First-principles data

Lu₂PdAg (P4/mmm), uniaxially strained by +1.5% along [110]
functional: MACE-MPA-0 (machine-learned potential)
min. optical phonon freq. at Γ (imag. as negative): 52.67 1/cm

Cu2In (Cmcm)
functional: r²SCAN
density of states within about 0.2 eV of the Fermi energy: 0.269 states/eV per atom

B8 AlAs, ε = +2% along [0001], all other strain components zero
functional: AM05
min. optical phonon freq. at Γ (imag. as negative): 148.2 1/cm

BaO (P6₃/mmc)
functional: r²SCAN
remark: doubtful: two programs disagree under PBEsol
isotropic average of the lattice thermal conductivity tensor at 300 K: 6.807 W m⁻¹ K⁻¹
κ_ph(300 K) perpendicular to the c axis: 5.809 W m⁻¹ K⁻¹
c-axis lattice thermal conductivity at 300 K: 8.804 W m⁻¹ K⁻¹
mean phonon thermal conductivity κ_ph at 300 K, excluding phonon-isotope scattering: 6.825 W m⁻¹ K⁻¹
observed: BaO (Fm-3m): thermal conductivity = 3 W/(m K) (300 K, experimental value quoted from Landolt-Börnstein), thermal conductivity = 2.3 W/(m K) (300 K)

La₂Ir₂Ni (Immm), (001) in-plane biaxial strain of +1.5%
functional: r²SCAN
remark: without LO-TO splitting
top zone-centre optical mode: 212 1/cm

orthorhombic OsB₂, (001) in-plane biaxial strain of +2%
functional: GGA-PBEsol
density of states within about 0.2 eV of the Fermi energy: 0.216 states/eV per atom
Drude ħω_p (rms average over x, y and z): 4.393 eV
product of resistivity and electron mean free path, averaged over directions: 15.91 10⁻¹⁶ Ω m²
strain energy: 14.83 meV atom⁻¹
⟨σ_∥⟩ (tension positive): 12.53 GPa

LaSi₄Ge (Cm)
functional: r²SCAN
average distance d_avg from Ge to the 3 nearest atoms: 2.511 Å
average distance d_avg from Si to the 3 nearest atoms: 2.520 Å

MgZn₅S₆ (Pmm2)
functional: GGA-PBEsol
S-wave velocity of the polycrystalline material: 2.833 km s⁻¹
θ_D^el: 349.5 K

Rb4HgP2 (R-3m)
functional: PET-OMAD-S (machine-learned potential)
C44: 4.25 GPa
ν_H: 0.311
longitudinal wave speed c_L in a polycrystal: 2.580 km s⁻¹
S-wave velocity of the polycrystalline material: 1.351 km s⁻¹
θ_D^el: 132.9 K

ErSc₃In₂N₆ (P3m1)
functional: GGA-PBEsol
density of states within about 0.4 eV of the Fermi energy: 0.448 states/eV per atom
spin polarization near the Fermi level: -94.11 %
maximum site-projected spin moment: 2.781 μ_B

NiAl4Pb (P4/mmm)
functional: WC
density of states within about 0.2 eV of the Fermi energy: 0.381 states/eV per atom

Cu₂HgTiSe₂Te₂ (Fmm2)
functional: GGA-PBEsol
θ_D^el: 145.1 K

NbO₂ (R3m)
functional: optPBE-vdW
density of states within about 0.2 eV of the Fermi energy: 0.802 states/eV per atom
mean carrier speed at the Fermi energy: 2.159 10⁵ m/s

ZnTe (F-43m), +1.6% uniaxial strain along [111]
functional: PBEsol+D3(BJ)
V/N: 27.0 A^3/atom
observed: unstrained ZnTe (F-43m): volume = 28.22 Å³/atom (diffraction)

Zr2Ru3PtSi3 (Amm2)
functional: MACE-MPA-0 (machine-learned potential)
B_0: 204 GPa

NiCu₅Sn₂ (Amm2)
functional: HSE
density of states within about 0.2 eV of the Fermi energy: 0.270 states/eV per atom

CuMnAs (P4/nmm), -1% biaxial strain in the (001) plane
functional: GGA-PBEsol
remark: not the ground state
V/N: 13.2 A^3/atom

PdAu₂Zn₂ (R3̄m), pressurized to 3 GPa
functional: LAK
density of states within about 0.2 eV of the Fermi energy: 0.209 states/eV per atom

HfZrGe2O8 (Cm), at 20 GPa
functional: r²SCANh+SOC
calculated band gap E_g: 5.85 eV

cubic Laves phase YbCo₂
functional: LDA
remark: 4f moments left out
density of states within about 0.2 eV of the Fermi energy: 1.437 states/eV per atom
spin polarization near the Fermi level: -60.37 %
maximum site-projected spin moment: 0.688 μ_B

ordered Mg₀.₅Cd₀.₅Se (I4̄2d)
functional: PET-OMAD-S (machine-learned potential)
isotropic average of the lattice thermal conductivity tensor at 300 K: 3.985 W m⁻¹ K⁻¹
κ_ph(300 K) perpendicular to the c axis: 3.994 W m⁻¹ K⁻¹
c-axis lattice thermal conductivity at 300 K: 3.969 W m⁻¹ K⁻¹
mean phonon thermal conductivity κ_ph at 300 K, excluding phonon-isotope scattering: 4.059 W m⁻¹ K⁻¹

YMn₂Ga₂C (P4/mmm), ε = -3% along [100], all other strain components zero
functional: HSE
remark: without LO-TO splitting
top zone-centre optical mode: 619 1/cm

MgAsTe (Pmn2₁)
functional: HISS
calculated band gap E_g: 0.00 eV

ordered Ta₀.₅Nb₀.₅Mo₄ (Cmmm)
functional: r²SCAN+SOC
E_form: -0.09 eV atom⁻¹

Ni4Ag4Ge (I4/mmm)
functional: r²SCAN
min. optical phonon freq. at Γ (imag. as negative): 50.09 1/cm

TaPt2Se2S3Te (Cm)
functional: r²SCAN+D3(BJ)
density of states within about 0.4 eV of the Fermi energy: 0.249 states/eV per atom
ω_max(Γ) of the simulation cell: 384.1 1/cm
E_mix (ref. TaPt₂Se₅Te and TaPt₂S₅Te, both Cm): -29.90 meV atom⁻¹

VRh (Pm3̄m)
functional: OFR2
net magnetization: 0.91 μB per atom

PdNi8 (I4/mmm)
functional: PET-OMat-S (machine-learned potential)
C44: 118.0 GPa
ν_H: 0.312
longitudinal wave speed c_L in a polycrystal: 5.756 km s⁻¹
S-wave velocity of the polycrystalline material: 3.012 km s⁻¹
θ_D^el: 446.6 K

α-Ga2O3 (R-3c), +1.5% uniaxial strain along [1-100]
functional: r²SCAN
V/N: 9.7 A^3/atom
observed: unstrained Ga2O3 (C2/m): volume = 10.44 Å³/atom (273 K, diffraction)

Hf2WSb (P4/mmm)
functional: rVV10
calculated band gap E_g: 0.00 eV

AgHg2ScSe3S (Cm)
functional: PET-OMat-S+D3(BJ) (machine-learned potential)
V/N: 27.2 A^3/atom

TiGeO4 (I-4m2)
functional: HSE
lattice constant a: 3.692 Å
unit-cell parameter c: 9.614 Å
ρ_calc: 4.675 g/cc
average nearest-neighbor distance ⟨d_NN⟩: 1.892 Å